First-principles data

Compound	Symmetry	System	Theory	Remark	Result	observed
ScYSi2O7	C2	-	DFT (PBEsol)	-	shortest Si–X distance (X in the first shell) 1.638 Å; maximum distance from Si to its first-shell neighbors 1.655 Å	-
ordered Hf0.75Ti0.25O2	Immm	+2.25% biaxial strain parallel to (001)	DFT (PBE)	doubtful	me* 1.53 m_e	-
10H-silicon carbide	P3m1	-	DFT (PBE)	-	cell volume per atom 10.5 A^3/atom	volume 10.34 Å³/atom (diffraction)
CoSb2Te4	-	nanosheet, ε_biax = -0.75% in plane	DFT (PBE)	-	net magnetization 0.15 μ_B/atom	-